DFT results

At the DFT-r2SCAN level, wurtzite-stannite Cu₂CdSiS₄ shows a computed band gap of 1.44 eV. Experimentally, it has a band gap of 2.52 eV (powder, UV/Vis/NIR diffuse reflectance).